Simulation summary

orthorhombic ZnPbSeTe (space group Fmmm, no. 69), at 4 GPa / DFT (PBEsol) / lattice constant a 7.293 Å / cell parameter along the b axis 8.999 Å / lattice parameter c 11.31 Å / crystal density 8.572 g cm⁻³ / nearest-neighbor distance averaged over all atoms 2.859 Å / shortest Pb–neighbor distance in the first coordination shell 2.820 Å
hexagonal boron nitride / r2SCAN+rVV10 / lattice constant a 2.501 Å / lattice parameter c 6.531 Å / crystal density 2.329 g cm⁻³ / nearest-neighbor distance averaged over all atoms 1.444 Å; vs measured: a = 2.504, c = 6.674 Å (hexagonal, graphite-like), density = 2.3 g/cm³ (hexagonal)
trigonal ordered Mg0.5Zn0.5O (space group P3m1, no. 156), +0.8% (0001) biaxial strain / DFT (PBE) / lattice constant a 3.322 Å / lattice parameter c 15.52 Å / crystal density 4.089 g cm⁻³ / nearest-neighbor distance averaged over all atoms 2.002 Å / shortest Zn–neighbor distance in the first coordination shell 2.005 Å / longest center-to-vertex distance in the Zn coordination polyhedron 2.025 Å
Sr2CuTl2O6 (space group Cmce), -2.4% uniaxial strain along [010] / DFT (PBEsol) / lattice constant a 5.314 Å / cell parameter along the b axis 21.97 Å / lattice parameter c 5.356 Å / crystal density 7.898 g cm⁻³ / nearest-neighbor distance averaged over all atoms 2.100 Å / shortest Tl–neighbor distance in the first coordination shell 2.032 Å
rhombohedral Ni2FeTeO6 (space group R3, no. 146), +2% (0001) biaxial strain / DFT (PBE) (remark: not the ground state) / lattice constant a 5.334 Å / lattice parameter c 13.65 Å / crystal density 5.878 g cm⁻³ / nearest-neighbor distance averaged over all atoms 2.038 Å / shortest Fe–neighbor distance in the first coordination shell 2.012 Å / longest center-to-vertex distance in the Fe coordination polyhedron 2.213 Å
tetragonal Zn2Mg5O7 (space group I4/mmm, no. 139), uniaxial strain ε = -2.4% along [001] / DFT (PBE) / lattice constant a 3.048 Å / lattice parameter c 29.18 Å / crystal density 4.463 g cm⁻³ / nearest-neighbor distance averaged over all atoms 2.077 Å / shortest Mg–neighbor distance in the first coordination shell 2.059 Å / longest center-to-vertex distance in the Mg coordination polyhedron 2.156 Å
tetragonal ordered K0.6Na0.4Br (space group I4/mmm, no. 139) / DFT (PBE) / lattice constant a 4.595 Å / lattice parameter c 32.18 Å / crystal density 2.751 g cm⁻³ / nearest-neighbor distance averaged over all atoms 3.162 Å
Ba3B2Mn3O12 (space group P-62m) / PBE+U / lattice constant a 8.685 Å / lattice parameter c 3.862 Å
monoclinic ordered AgGa0.5Al0.5O2 (space group P2/m, no. 10), at 7.5 GPa / DFT (PBE) / lattice constant a 5.072 Å / cell parameter along the b axis 2.920 Å / lattice parameter c 6.376 Å / crystal density 6.863 g cm⁻³ / nearest-neighbor distance averaged over all atoms 1.968 Å / average Ag-site bond length (2 nearest neighbors) 2.089 Å
rhombohedral Cd2Pb3S3Se2 (space group R3m, no. 160) / DFT (PBE) / lattice constant a 4.158 Å / lattice parameter c 51.11 Å / crystal density 7.165 g cm⁻³ / nearest-neighbor distance averaged over all atoms 2.907 Å
Y2Sc5N7 (space group R-3m), -1.5% biaxial strain in the (0001) plane / DFT (r2SCAN) / lattice constant a 3.221 Å / lattice parameter c 56.43 Å / crystal density 4.918 g cm⁻³ / nearest-neighbor distance averaged over all atoms 2.281 Å / shortest N–neighbor distance in the first coordination shell 2.266 Å / longest center-to-vertex distance in the N coordination polyhedron 2.365 Å
SnZn3O4 (space group P3m1) / DFT (PBEsol) / lattice constant a 3.278 Å / lattice parameter c 11.37 Å / crystal density 5.945 g cm⁻³ / nearest-neighbor distance averaged over all atoms 2.008 Å / shortest O–neighbor distance in the first coordination shell 1.964 Å / longest center-to-vertex distance in the O coordination polyhedron 2.252 Å
orthorhombic SnBr2 (tin dibromide) (space group Pnma, no. 62) / rev-vdW-DF2 / lattice constant a 8.470 Å / cell parameter along the b axis 4.200 Å / lattice parameter c 10.45 Å / crystal density 4.976 g cm⁻³ / nearest-neighbor distance averaged over all atoms 2.869 Å / shortest Br–neighbor distance in the first coordination shell 2.845 Å; vs measured: a = 8.394, b = 4.237, c = 10.525 Å (X-ray powder diffraction, on the paper's own axes), density = 4.92 g/cm³
hexagonal Mn2Sc3Sb3 (space group P6_3/mcm, no. 193) / DFT (PBE) / lattice constant a 8.238 Å / lattice parameter c 5.640 Å
Ge2Si (space group I-4m2), +2% biaxial strain in the (110) plane / DFT (r2SCAN) / lattice constant a 3.966 Å / lattice parameter c 17.05 Å / crystal density 4.295 g cm⁻³ / nearest-neighbor distance averaged over all atoms 2.432 Å / shortest Ge–neighbor distance in the first coordination shell 2.425 Å / longest center-to-vertex distance in the Ge coordination polyhedron 2.464 Å
orthorhombic ordered Sn0.5Ge0.25Si0.25 (space group Pmm2, no. 25), uniaxial strain ε = -0.75% along [100] / DFT (PBE) / lattice constant a 4.255 Å / cell parameter along the b axis 4.344 Å / lattice parameter c 6.200 Å / crystal density 4.899 g cm⁻³ / nearest-neighbor distance averaged over all atoms 2.582 Å / shortest Si–neighbor distance in the first coordination shell 2.511 Å
hexagonal PbRuTi (space group P-62m, no. 189), at 2 GPa / DFT (PBEsol) / lattice constant a 6.882 Å / lattice parameter c 3.927 Å / crystal density 11.01 g cm⁻³ / nearest-neighbor distance averaged over all atoms 2.688 Å
SnGeS2, sheet / rev-vdW-DF2 / lattice constant a 3.862 Å / cell parameter along the b axis 4.313 Å / nearest-neighbor distance averaged over all atoms 2.500 Å / vertical height h between the lowest and highest atoms 8.272 Å / shortest Sn–neighbor distance in the first coordination shell 2.618 Å / longest center-to-vertex distance in the Sn coordination polyhedron 2.675 Å
tetragonal NiLiNaF4 (space group P4_122, no. 91) / PBE+U / lattice constant a 6.254 Å / lattice parameter c 8.784 Å
MgZn3O4 (space group P-4m2), +1.5% uniaxial strain along [110] / DFT (PBEsol) / lattice constant a 3.247 Å / lattice parameter c 8.966 Å / crystal density 4.998 g cm⁻³ / nearest-neighbor distance averaged over all atoms 1.971 Å / shortest O–neighbor distance in the first coordination shell 1.969 Å / longest center-to-vertex distance in the O coordination polyhedron 1.976 Å
CaTi2Pb2 (space group P4/nmm), at 2 GPa / DFT (PBEsol) / lattice constant a 4.375 Å / lattice parameter c 12.74 Å / crystal density 7.495 g cm⁻³ / nearest-neighbor distance averaged over all atoms 2.882 Å / shortest Ti–neighbor distance in the first coordination shell 2.701 Å / longest center-to-vertex distance in the Ti coordination polyhedron 3.094 Å
Sr2TiSnO6 (space group I4/m), +0.75% uniaxial strain along [001] / DFT (PBEsol) / lattice constant a 5.572 Å / lattice parameter c 8.090 Å / crystal density 5.788 g cm⁻³ / nearest-neighbor distance averaged over all atoms 2.094 Å / shortest Ti–neighbor distance in the first coordination shell 1.950 Å / longest center-to-vertex distance in the Ti coordination polyhedron 1.974 Å
monoclinic WHfO5 (space group Pm, no. 6), -3% (010) biaxial strain / DFT (PBEsol) / lattice constant a 3.763 Å / cell parameter along the b axis 3.803 Å / lattice parameter c 6.348 Å / crystal density 8.179 g cm⁻³ / nearest-neighbor distance averaged over all atoms 1.889 Å / shortest W–neighbor distance in the first coordination shell 1.774 Å
tetragonal ordered Na0.5Li0.5FeP (space group P4mm, no. 99), +0.5% (001) biaxial strain / DFT (PBEsol) / lattice constant a 3.720 Å / lattice parameter c 6.413 Å / crystal density 3.808 g cm⁻³ / nearest-neighbor distance averaged over all atoms 2.389 Å / shortest Na–neighbor distance in the first coordination shell 2.869 Å / longest center-to-vertex distance in the Na coordination polyhedron 3.720 Å
hcp zirconium / DFT (PBE) / lattice constant a 3.228 Å / lattice parameter c 5.186 Å / crystal density 6.473 g cm⁻³ / nearest-neighbor distance averaged over all atoms 3.193 Å; vs measured: a = 3.23, c = 5.13 Å (hexagonal), density = 6.5 g/cm³ (α, hcp, 298 K)
orthorhombic CoRuMoNb (space group Pmmm, no. 47), -1.2% (001) biaxial strain / DFT (PBE) / lattice constant a 3.673 Å / cell parameter along the b axis 3.874 Å / lattice parameter c 4.025 Å / crystal density 10.12 g cm⁻³ / nearest-neighbor distance averaged over all atoms 2.669 Å / shortest Co–neighbor distance in the first coordination shell 2.669 Å
tetragonal Bi2O2Se (bismuth oxyselenide) (space group I4/mmm, no. 139), uniaxial strain ε = -0.8% along [001] / DFT (PBEsol) / lattice constant a 3.880 Å / lattice parameter c 12.05 Å / crystal density 9.680 g cm⁻³ / nearest-neighbor distance averaged over all atoms 2.502 Å / shortest Bi–neighbor distance in the first coordination shell 2.314 Å / longest center-to-vertex distance in the Bi coordination polyhedron 2.314 Å; vs measured: unstrained Bi2O2Se (I4/mmm): a = 3.886, c = 12.207 Å (high-resolution X-ray diffraction)
orthorhombic ZrBaGe2 (space group Pmn2_1, no. 31) / DFT (LDA) / lattice constant a 3.879 Å / cell parameter along the b axis 8.665 Å / lattice parameter c 5.495 Å / crystal density 6.722 g cm⁻³ / nearest-neighbor distance averaged over all atoms 2.763 Å / shortest Ge–neighbor distance in the first coordination shell 2.597 Å
trigonal ordered Rb0.5Li0.5Te0.25Se0.75 (space group P3m1, no. 156), at 0.5 GPa / DFT (PBE) / lattice constant a 5.026 Å / lattice parameter c 11.62 Å / crystal density 3.588 g cm⁻³ / nearest-neighbor distance averaged over all atoms 2.893 Å / average Rb-site bond length (6 nearest neighbors) 3.325 Å
tetragonal Al4CuMn (space group I422, no. 97) / DFT (PBE) / lattice constant a 5.933 Å / lattice parameter c 5.253 Å / crystal density 4.066 g cm⁻³ / nearest-neighbor distance averaged over all atoms 2.507 Å
tetragonal CoFeLa2Si2 (space group P-4m2, no. 115), -0.75% (001) biaxial strain / DFT (PBEsol) / lattice constant a 3.954 Å / lattice parameter c 7.279 Å / crystal density 6.548 g cm⁻³ / nearest-neighbor distance averaged over all atoms 2.530 Å / shortest Fe–neighbor distance in the first coordination shell 2.286 Å / longest center-to-vertex distance in the Fe coordination polyhedron 2.286 Å
monoclinic GeSi2P4 (space group P2_1/m, no. 11), +2.4% (100) biaxial strain / DFT (PBEsol) / lattice constant a 9.522 Å / cell parameter along the b axis 3.804 Å / lattice parameter c 10.06 Å / crystal density 2.673 g cm⁻³ / nearest-neighbor distance averaged over all atoms 2.273 Å / shortest P–neighbor distance in the first coordination shell 2.227 Å